6H-Ba4Ta2O9 (P63/m), Ca_Ba center (site 3 of 3), on 1 of 8 sublattice sites / DFT (PBEsol) / substitution energy: -0.22 eV
ScCo2ZnGe2 (P-3m1) / MACE-MPA-0 (machine-learned potential) (remark: without LO-TO splitting) / highest phonon wavenumber at q = 0 (without LO–TO splitting): 230 cm-1
Cd3Zn3S4Te2 (P3m1), Cl_Te center (site 2 of 2), on 1 of 8 sublattice sites / DFT (PBEsol) / substitution energy: 0.16 eV
Ba3Ti2SnO9 (Cmm2), neutral Ba_Ti center, 30-atom supercell, referenced to the pure elements / r2SCAN meta-GGA / formation energy: 8.82 eV
(100) La4YSn3 surface (I4/mcm), 12.4 Å thick / HSE06 hybrid DFT (remark: doubtful: it includes the strain energy of another functional's geometry) / E_surf: 0.94 J/m2
Mg4In5Ga (P4/mmm) / DFT-LDA / DOS near EF (about ±0.2 eV): 0.378 states/eV per atom
MgCu2SiS4 (I-42m) / HSE06 hybrid DFT / calculated lowest direct bandgap: 2.958 eV; vs expt.: MgCu2SiS4 (orthorhombic, Pmn21): band gap = 3.2 eV
ZrSnTe4 (Cmc21), atomically thin sheet, 1 monolayer / GW (G0W0 from r2SCAN) / calculated electronic band gap: 1.60 eV
cubic BaZrO3 (Pm-3m), Na substituting for Zr, 1 in 8 / HSE06 hybrid DFT / calculated largest gap near EF: 3.685 eV / calculated gap between the highest occupied and lowest unoccupied levels: 0.000 eV / largest local spin magnetic moment μ_spin: 0.408 Bohr magnetons; vs expt.: undoped BaZrO3 (cubic perovskite, Pm-3m): band gap = 4.76 eV (UV-visible transmittance)
MgScPt (Pnma), neutral Sc_Mg center, 24-atom host supercell / DFT-LDA / DOS near EF (about ±0.4 eV): 0.752 states/eV per atom
(001) WRh4Pt4 surface (I4/mmm), 7.8 Å thick / DFT (PBEsol) / E_surf: 2.81 J/m2
Nb3Br8 (triniobium octabromide), atomically thin sheet / HSE06 hybrid DFT (remark: doubtful) / work function: 4.48 eV